* LaOBiSe2 (P4/nmm): PBE+D3(BJ) density 7.023 g/cm³, mean distance to the nearest neighbour 2.602 Å, lattice constant a 4.111 Å, lattice constant c 14.60 Å, mean distance from the Se site to its first shell of neighbours 2.885 Å; vs measured: a = 4.157, c = 14.107 Å (powder)
* Ta (Fm-3m): r²SCAN density 16.10 g/cm³, mean distance to the nearest neighbour 2.978 Å, lattice constant a 4.211 Å, shortest distance from Ta to another atom 2.978 Å; vs measured: Ta (bcc, Im-3m): density = 16.67 g/cm³ (298 K)
* rutile-type ZnF2: PBE density 4.673 g/cm³, mean distance to the nearest neighbour 2.067 Å, lattice constant a 4.803 Å, lattice constant c 3.184 Å, mean distance from the Zn site to its 6 nearest neighbours 2.072 Å; vs measured: density = 4.84 g/cm³ (tetragonal), a = 4.711, c = 3.132 Å (rutile)
* KLaAu4O8 (I-4): PBEsol density 9.273 g/cm³, mean distance to the nearest neighbour 2.086 Å, lattice constant a 6.210 Å, lattice constant c 10.16 Å, mean distance from the K site to its 8 nearest neighbours 2.716 Å
* GeSnO4 (Cmmm): PBE density 6.335 g/cm³, mean distance to the nearest neighbour 1.952 Å, lattice constant a 6.527 Å, lattice constant b 6.645 Å, lattice constant c 3.087 Å, mean distance from the Ge site to its 6 nearest neighbours 1.946 Å
* In2ScAlO6 (P4/mmm): PBE density 5.555 g/cm³, mean distance to the nearest neighbour 2.052 Å, lattice constant a 3.925 Å, lattice constant c 7.716 Å, mean distance from the In site to its 12 nearest neighbours 2.760 Å
* LiIn7 (P-6m2): PBEsol density 6.889 g/cm³, lattice constant a 3.263 Å, lattice constant c 21.19 Å, mean distance from the In site to its 12 nearest neighbours 3.278 Å
* Fe3B (Cmcm): PBEsol density 7.969 g/cm³, mean distance to the nearest neighbour 2.074 Å, lattice constant a 2.827 Å, lattice constant b 8.067 Å, lattice constant c 6.519 Å, mean distance from the Fe site to its 2 nearest neighbours 2.082 Å; vs measured: Fe3B (tetragonal, I-4): density = 7.3 g/cm³
* SiGeO4 (Cmmm): LDA density 5.401 g/cm³, mean distance to the nearest neighbour 1.797 Å, lattice constant a 6.014 Å, lattice constant b 6.075 Å, lattice constant c 2.773 Å, mean distance from the Si site to its 6 nearest neighbours 1.788 Å
* Fe2RuPd2Ni3 (Pmm2): PBE density 9.768 g/cm³, mean distance to the nearest neighbour 2.534 Å, lattice constant a 3.729 Å, lattice constant b 3.807 Å, lattice constant c 7.205 Å, mean distance from the Ru site to its 12 nearest neighbours 2.669 Å
* ZnHgSSe (R3m): LDA density 6.750 g/cm³, mean distance to the nearest neighbour 2.381 Å, lattice constant a 4.031 Å, lattice constant c 19.77 Å, mean distance from the Zn site to its 4 nearest neighbours 2.405 Å
* SnIn (Imma): PBEsol density 7.526 g/cm³, lattice constant a 6.606 Å, lattice constant c 6.605 Å
* infinite-layer SrCuO2 (P4/mmm): LDA density 6.063 g/cm³, mean distance to the nearest neighbour 2.085 Å, lattice constant a 3.852 Å, lattice constant c 3.381 Å, mean distance from the Sr site to its 8 nearest neighbours 2.563 Å; vs measured: a = 3.925 Å (synthesised at high pressure and temperature); SrCuO2 (Cmcm): density = 5.32 g/cm³ (single crystal, X-ray density)
* rhombohedral LaAlO3 (R-3c): PBEsol density 6.583 g/cm³, mean distance to the nearest neighbour 2.016 Å, lattice constant a 5.353 Å, lattice constant c 13.05 Å, mean distance from the La site to its 6 nearest neighbours 2.578 Å; vs measured: density = 6.51 g/cm³ (pseudocubic perovskite, single crystal, 298 K), a = 3.791 Å (rhombohedral perovskite, pseudocubic cell)
* AgCuAl (P3m1): PBEsol density 7.552 g/cm³, mean distance to the nearest neighbour 2.598 Å, lattice constant a 2.808 Å, lattice constant c 6.387 Å, mean distance from the Ag site to its 12 nearest neighbours 2.778 Å
* GaSBr (Pmmn): rVV10 density 4.257 g/cm³, mean distance to the nearest neighbour 2.487 Å, lattice constant a 3.601 Å, lattice constant b 5.187 Å, lattice constant c 7.591 Å, mean distance from the Ga site to its 6 nearest neighbours 2.544 Å
* TaSiC2 (P3m1): PBE density 7.764 g/cm³, mean distance to the nearest neighbour 1.973 Å, lattice constant a 3.241 Å, lattice constant c 10.96 Å, mean distance from the Ta site to its 4 nearest neighbours 2.077 Å
* cubic perovskite BaZrO3, biaxially strained by +0.8% in the (110) plane: PBE density 6.011 g/cm³, mean distance to the nearest neighbour 2.291 Å, shortest distance from Zr to its first shell of neighbours 2.117 Å, longest distance from Zr to its first shell of neighbours 2.131 Å, strain normal to the (110) plane -0.533 %; vs measured: unstrained BaZrO3 (Pm-3m): density = 6.26 g/cm³ (pycnometry)
* SrAl2ZrO6 (R32): r²SCAN density 5.343 g/cm³, mean distance to the nearest neighbour 1.958 Å, lattice constant a 5.262 Å, lattice constant c 12.78 Å, mean distance from the Zr site to its 3 nearest neighbours 2.074 Å
* MoW2NbC4 (Pmm2): PBEsol density 11.94 g/cm³, mean distance to the nearest neighbour 2.179 Å, lattice constant a 2.919 Å, lattice constant b 5.670 Å, lattice constant c 5.082 Å, mean distance from the Mo site to its 6 nearest neighbours 2.195 Å
* purple gold (Al2Au): PBEsol density 7.672 g/cm³, mean distance to the nearest neighbour 2.603 Å, lattice constant a 6.011 Å, mean distance from the Au site to its 8 nearest neighbours 2.603 Å; vs measured: density = 7.71 g/cm³ (fcc, X-ray density from lattice constant), a = 6 Å (face-centred cubic)
* InSc3O6 (R3): PBE density 4.670 g/cm³, mean distance to the nearest neighbour 2.087 Å, lattice constant a 5.418 Å, lattice constant c 14.51 Å, mean distance from the Sc site to its 6 nearest neighbours 2.148 Å
* TaSiGe2 (R3m): PBEsol density 6.520 g/cm³, mean distance to the nearest neighbour 2.429 Å, lattice constant a 3.830 Å, lattice constant c 21.31 Å, mean distance from the Ta site to its 4 nearest neighbours 2.538 Å
* KLaTi2O6 (Amm2): PBEsol density 5.208 g/cm³, mean distance to the nearest neighbour 2.087 Å, lattice constant a 7.805 Å, lattice constant b 5.496 Å, lattice constant c 5.496 Å, mean distance from the Ti site to its 6 nearest neighbours 1.954 Å